Ba3Ga4Si2 (C2/m) by PBEsol -> atomic volume 26.9 Å³ per atom
W2B (I4/mcm) by r²SCAN -> atomic volume 12.3 Å³ per atom [lab value: volume = 12.26 Å³/atom (diffraction)]
PtTiS4 (No. 164) by r2SCAN+D3(BJ) -> atomic volume 19.1 Å³ per atom
Al2Se3 (Pna21) by PET-OMAD-S+D3(BJ) (machine-learned potential) -> atomic volume 20.6 Å³ per atom [lab value: Al2Se3 (Cc): volume = 24.63 Å³/atom (diffraction)]